Simulation summary

With PET-OMat-S+D3(BJ) (machine-learned potential), we obtain for In3PAsSb in Cm a volume of 29.5 Å³ per atom.

With PBEsol, we obtain for AgInTe2 in P-4m2 (1.5 GPa) a volume of 32.7 Å³ per atom. Experiment gives AgInTe2 (I-42d) at ambient pressure a volume of 33.02 Å³/atom (diffraction).

With PBEsol, we obtain for In3Ga3NAs5 in Pm (+0.8% uniaxial strain along [001]) a volume of 23.1 Å³ per atom.

With LAK, we obtain for Pd in Fm-3m a volume of 16.3 Å³ per atom. Experiment gives it a volume of 14.75 Å³/atom (diffraction).

With PET-OMAD-S (machine-learned potential), we obtain for GaB4P5 in Cm a volume of 12.9 Å³ per atom.

With PBEsol, we obtain for ordered SrHf0.5Ti0.5O3 in P4/mmm (3 GPa) a volume of 12.6 Å³ per atom.

Calculations on rutile NbO2 in P42/mnm with r2SCAN yield a volume of 12.1 Å³ per atom. Experimentally, NbO2 (I41/a) has a volume of 11.69 Å³/atom (diffraction).

With AM05, we obtain for ZnSiN2 in P3m1 (at 3 GPa) a volume of 10.3 Å³ per atom.

Calculations on HfSiC2 in Pmm2 with LDA yield a volume of 12.0 Å³ per atom.

Calculations on PtPdSi2 in P21/m (+2.4% uniaxial strain along [001]) with PET-OMat-S (machine-learned potential) yield a volume of 15.3 Å³ per atom.

With PET-OMAD-S (machine-learned potential), we obtain for PbSi7C4Ge4 in P3m1 a volume of 15.4 Å³ per atom.

Calculations on Ba2TiSnO6 in Fm-3m (4 GPa) with PBEsol yield a volume of 13.0 Å³ per atom.